DFT results

| formula | space group | system | theory | remark | bulk modulus K [GPa] | measured |
|---|---|---|---|---|---|---|
| rock-salt CrN | Fm-3m | - | PBEsol | not the ground state; doubtful | 192 | bulk modulus = 257 GPa (powder, 300 K, synchrotron X-ray diffraction in a large-volume press) |
| Pd | - | - | WC | - | 202 | bulk modulus = 189 GPa (fcc) |
| PtSi | P4/nmm | - | optB88-vdW | - | 160 | - |
| Be4SeTe3 | P-4m2 | - | PET-OMAD-S (machine-learned potential) | - | 63 | - |
| Pd2LiBi | Pm-3m | - | SevenNet-0 (machine-learned potential) | - | 87 | - |
| alpha′-Ag3In | Pm-3m | - | PET-OMAD-S (machine-learned potential) | - | 94 | - |
| L12 NbZn3 | - | - | PBE | - | 120 | - |
| In4TeSe2S | P3m1 | - | SevenNet-l3i5+D3(BJ) (machine-learned potential) | - | 23 | - |
| NbFeSb half-Heusler | - | - | r2SCAN | - | 180 | - |
| AuAlS2 | P63/mmc | - | PBEsol+D3 | - | 91 | - |
| PdPt2NiSi4 | Pm | - | MACE-MPA-0 (machine-learned potential) | - | 171 | - |
| CrMoN2 | P-3m1 | - | MACE-MPA-0 (machine-learned potential) | - | 411 | - |
| PtCu2Al2 | R3m | - | SevenNet-l3i5 (machine-learned potential) | - | 149 | - |
| InAlN2 | P3m1 | - | PBEsol | - | 162 | - |
| FeCr2CSn | P4/mmm | - | MACE-MPA-0 (machine-learned potential) | - | 141 | - |
| Ba2HfPbO6 | P4/mmm | - | PET-MAD-S 1.6 (machine-learned potential) | - | 139 | - |
| HgFeAl4S8 | F-43m | - | MACE-MPA-0 (machine-learned potential) | - | 84 | - |
| GaAlNBi | Pmm2 | - | PBEsol | - | 72 | - |
| Li2ZnMnO4 | P-6m2 | - | PET-OMat-S (machine-learned potential) | - | 101 | - |
| IrSb3 | Im-3 | lattice parameters set to CoSb3 values | PET-OMAD-S (machine-learned potential) | - | 163 | IrSb3 (skutterudite, Im-3): bulk modulus = 105 GPa (powder, 298 K, Birch fit below 10 GPa, B0' fixed at 6, high-pressure XRD) |
| fluorite-type HgF2 | - | - | MACE-MPA-0 (machine-learned potential) | - | 95 | bulk modulus = 94.4 GPa (powder, high-pressure X-ray diffraction) |
| PdAg3 | P-6m2 | - | PBEsol | - | 136 | - |
| Ti4HfCN4 | R3m | - | PET-OMAD-S (machine-learned potential) | - | 252 | - |
| Ta5MoN6 | Pmm2 | - | PET-OMAD-S (machine-learned potential) | - | 322 | - |